DFT results

Within rigid-ion Morse (force field), reidite (ZrSiO₄) (-0.75% biaxial strain in the (110) plane) is found to have an average volume per atom of 9.8 Å³/atom. Measurements on unstrained ZrSiO4 (I41/a) find a volume of 9.81 Å³/atom (diffraction). Within r2SCAN+rVV10, Sr₂MgIn₃ (space group Cm) is found to have an average volume per atom of 29.6 Å³/atom. Within MACE-MPA-0 (machine-learned potential), Cu2GeSe3 (space group Cm) is found to have an average volume per atom of 22.4 Å³/atom. Experiment gives Cu2GeSe3 (Cc) a volume of 21.48 Å³/atom (293 K, diffraction). Within r2SCAN+rVV10, rhombohedral BN (at 6 GPa) is found to have an average volume per atom of 7.9 Å³/atom. When BN (F-43m) at ambient pressure is measured, the volume is 5.91 Å³/atom (diffraction). C₂H₄P₄ (space group Cc) was studied in rVV10, where its average volume per atom equals 16.2 Å³/atom. Within MACE-MPA-0 (machine-learned potential), MoRuCo (space group Amm2) (+0.5% biaxial strain in the (001) plane) is found to have an average volume per atom of 13.5 Å³/atom. Within vdW-DF3-opt2, CaAuHg₃ (space group I4mm) is found to have an average volume per atom of 24.8 Å³/atom. Within DFT (PBEsol), Li₂ZnSiTe₄ (space group P1) is found to have an average volume per atom of 28.0 Å³/atom. Within PET-OMat-S (machine-learned potential), Heusler MnCo₂Sn (+3% uniaxial strain along [110]) is found to have an average volume per atom of 13.6 Å³/atom. Experiment gives unstrained MnCo2Sn (Fm-3m) a volume of 13.57 Å³/atom (diffraction). HfNiGe₂ (space group Pmn2₁) (-1.5% biaxial strain in the (100) plane) was studied in r2SCAN meta-GGA, where its average volume per atom equals 15.7 Å³/atom. BeZn6Te7 (space group R3) was studied in r2SCAN-L, where its average volume per atom equals 27.8 Å³/atom. Within optPBE-vdW, MoSe₂ (space group C2/m) is found to have an average volume per atom of 22.1 Å³/atom. Ga₄GeSb₂Se (space group I-42m) was studied in DFT-LDA, where its average volume per atom equals 25.4 Å³/atom. Cd₃SeTe₂ (space group C222) was studied in PET-OMAD-S (machine-learned potential), where its average volume per atom equals 28.5 Å³/atom. Within DFT (PBEsol), OsO₃ (space group P6/mmm) is found to have an average volume per atom of 10.3 Å³/atom. OsMn₂Al₃ (space group P4/mmm) was studied in DFT (PBEsol), where its average volume per atom equals 12.9 Å³/atom.